Calculated properties

orthorhombic dicesium disulfide (space group Immm, #71) by r2SCAN+rVV10 => shear modulus 3 GPa, Young's modulus 7 GPa
rhombohedral VCsF₃ (space group R3̄m, #166) by r2SCAN+U => density 4.85 g/cm³, energy above competing phases -18 meV/atom
CaBe3O4 (space group Ama2) by hybrid DFT (HSE06) => magnetic moment 0.0 μB/atom
orthorhombic NiMg₂CuO₄ (space group Imma, #74) by r2SCAN+U => shear modulus 101 GPa, Young's modulus 252 GPa
tetragonal GeMoO₄ (space group I4₁md, #109) by r2SCAN+U => density 6.16 g/cm³, energy above competing phases 32 meV/atom
cubic NbOsK₂O₆ (space group Fm3̄m, #225) by hybrid DFT (HSE06) => magnetic moment 0.0 μB/atom
orthorhombic CrGe₃ (space group Pmma, #51) by DFT (r2SCAN) => formation energy 0.1 eV/atom
triclinic Y₁₃Gd₃O₂₄ (space group P1, #1), (1 1 3̄) surface by DFT (r2SCAN) => surface energy 1.1 J/m2
orthorhombic Hf₂Te₅ (space group Pmma, #51) by r2SCAN+rVV10 => formation energy -0.7 eV/atom
LaMnHfO5 (space group P21) by r2SCAN+U => largest atomic moment 3.33 μB, magnetisation 0.00 T, lead of parallel spins over the best other order -2 meV per magnetic atom
orthorhombic-I hafnium oxide by DFT (r2SCAN) => bulk modulus 240 GPa [experiment: bulk modulus 220 GPa (at room temperature, by x-ray diffraction under pressure)]
orthorhombic In₂Ca₃O₆ (space group Cmcm, #63), spin-unpolarized by DFT (r2SCAN) => theoretical band gap 3.0 eV
NaAgSn2F10·2H2O (space group P1) by DFT (r2SCAN) => volume 13 Å³/atom
Mn13Pd7Si (space group Imm2) by DFT (r2SCAN) => density 8.06 g/cm³, energy above competing phases 53 meV/atom, cohesive energy 3.95 eV/atom, states at Fermi level 0.64 per eV per atom
La2NbO5 (space group C2/m) by DFT (r2SCAN) => formation energy -3.4 eV/atom
rhombohedral Hf₃Al₂N₅ (space group R3m, #160) by DFT (r2SCAN) => formation energy -1.7 eV/atom